First-principles data

compound & space group & system & theory & remark & result & experiment \\
\hline
VCuBr2F & P2/m & - & DFT (PBEsol) & - & density of states within about 0.2 eV of the Fermi level 0.542 states/eV per atom; spin polarisation near the Fermi level 99.80 %; largest spin moment on one atom 1.995 μB & - \\
NaCu3O2 & R-3m & - & DFT (PBEsol) & without LO-TO splitting & top optical phonon 663 cm-1 & - \\
CoNiAl2 & P2/m & -0.75% biaxial strain in the (010) plane & MACE-MPA-0 (machine-learned potential) & - & volume 12 Å³/atom & - \\
Al1 In1 Se3 & P6$_{3}$/mmc, #194 & - & SevenNet-0 (machine-learned potential) & without LO-TO splitting & top optical phonon 324 cm-1 & - \\
InPS2Te2 & C2 & -3% biaxial strain in the (001) plane & PBE+D3(BJ) & - & lattice constant a 8.318 Å; lattice constant c 5.691 Å; density 4.552 g/cm³; mean distance to the nearest neighbour 2.308 Å; shortest distance from Te to its first shell of neighbours 2.520 Å; longest distance from Te to its first shell of neighbours 2.771 Å & - \\
bismuth telluride chloride & P6$_{3}$mc, #186 & uniaxial strain ∥ [0001]: -0.75% & HSEsol & - & computed band gap 1.7 eV & BiTeCl (P63mc): band gap 0.77 eV (an absorption edge that doping may raise slightly, at 5 K, by infrared transmission, on thin flakes) \\
Ag1 In1 Sn2 & P$\bar{6}$m2, #187 & - & TPSS & - & volume 26 Å³/atom & - \\
K1 La1 O6 Sn2 & P4/mmm, #123 & - & DFT (r2SCAN) & - & density 6.325 g/cm³; mean distance to the nearest neighbour 2.186 Å; lattice constant a 4.055 Å; lattice constant c 8.167 Å; mean distance from the Sn site to its 6 nearest neighbours 2.046 Å & - \\
Hf1 O6 Ru1 Sn2 & C2/m, #12 & - & SevenNet-0 (machine-learned potential) & - & bulk modulus 105 GPa & - \\
I6 Mo1 V1 & P$\bar{3}$1m, #162 & - & rVV10 & - & density of states within about 0.2 eV of the Fermi level 0.566 states/eV per atom; spin polarisation near the Fermi level 67.56 %; largest spin moment on one atom 1.798 μB & - \\
PdAu & R-3m & +3.6% biaxial strain in the (10-10) plane, other dimensions held & TPSS & - & computed band gap 0.0 eV & - \\
Al1 B1 N2 & P3m1, #156 & - & revPBE+D3 & doubtful & density of states within about 0.4 eV of the Fermi level 0.241 states/eV per atom & - \\
LaBiSc2O6 & P-3m1 & - & DFT (PBEsol) & - & energy of formation -3.0 eV/atom & - \\
Ga1 N3 Sc1 Y1 & P3m1, #156 & - & DFT (r2SCAN) & - & volume 12 Å³/atom & - \\
rock salt gallium(III) nitride & Fm$\bar{3}$m, #225 & - & DFT (PBE) & without LO-TO splitting & top optical phonon 209 cm-1 & GaN (F-43m): highest zone-centre phonon 552 cm⁻¹ \\
Al1 B2 N3 & P3m1, #156 & - & DFT (PBEsol) & - & density 3.402 g/cm³; mean distance to the nearest neighbour 1.611 Å; lattice constant a 2.738 Å; lattice constant c 13.62 Å; mean distance from the B site to its 4 nearest neighbours 1.637 Å & - \\
Cd2 Mg1 O4 Sn1 & P4mm, #99 & at a pressure of 7.5 GPa & PET-MAD-S 1.6 (machine-learned potential) & - & volume 13 Å³/atom & - \\
1T-Li$_{2}$MnO$_{2}$ & - & - & DFT (LDA) & - & net moment 1.0 μB/atom & - \\
PbSb2O6-type calcium metaantimonate & - & uniaxial strain ∥ [1$\bar{1}$00]: +2.25% & PBEsol+D3(BJ) & - & computed band gap 2.5 eV & unstrained CaSb2O6 (P-31m): band gap 5.0 eV (powder, optical) \\
cadmium(II) sulfide & P6$_{3}$/mmc, #194 & uniaxial strain ∥ [11$\bar{2}$0]: -1% & DFT (PBEsol) & - & mean transverse strain 0.359 % & - \\
C1 Si1 Sn1 Ti1 & Pmm2, #25 & - & vdW-DF-cx & - & density of states within about 0.2 eV of the Fermi level 0.755 states/eV per atom; mean Fermi velocity 2.431 10⁵ m/s; spin polarisation near the Fermi level 5.63 %; largest spin moment on one atom 0.872 μB & - \\
β-NiGa & - & keeping the NiAl lattice & DFT (PBEsol) & - & density of states within about 0.2 eV of the Fermi level 0.425 states/eV per atom; mean Fermi velocity 7.372 10⁵ m/s; largest spin moment on one atom 0.000 μB & - \\
Si3 Sn2 & Imm2, #44 & - & DFT (PBEsol) & - & volume 25 Å³/atom & - \\
lithium gallium sulfide & P3m1, #156 & - & GW (G0W0@PBE) & - & computed band gap 2.2 eV & LiGaS2 (Pna21): band gap 3.93 eV (300 K, optical absorption) \\
nickel monoxide & - & 2D slab, in-plane ε$_{xx}$ = ε$_{yy}$ = +1.5% & DFT (PBEsol) & - & work function 5.0 eV & - \\
Ge1 N4 Si2 & Pm, #6 & under biaxial strain of +1% in the (001) plane & DFT (PBE) & - & lattice constant a 7.863 Å; lattice constant b 3.014 Å; lattice constant c 7.792 Å; density 3.842 g/cm³; mean distance to the nearest neighbour 1.762 Å; shortest distance from Si to its first shell of neighbours 1.733 Å & - \\
cotunnite-type strontium hydride & - & under biaxial strain of -3.6% in the (001) plane & DFT (PBE) & - & static permittivity 10 & - \\
Cd3 Nb1 & Pm$\bar{3}$m, #221 & - & DFT (PBE) & - & energy of formation 0.1 eV/atom & - \\
Ge2 Pb3 Se5 & R$\bar{3}$m, #166 & - & PET-OMat-S (machine-learned potential) & - & volume 27 Å³/atom & - \\
C1 Ge1 Si2 & P3m1, #156 & uniaxial strain ∥ [0001]: -2.4% & GFN1-xTB (tight binding) & without LO-TO splitting & top optical phonon 689 cm-1 & - \\
BaPb3 & R-3m & +2% uniaxial strain along [0001] & TPSS & - & volume 34 Å³/atom & - \\
PbZrO3 & I4/m & - & DFT (PBE) & - & hole mass (harmonic mean over directions) 1.146 m_e & - \\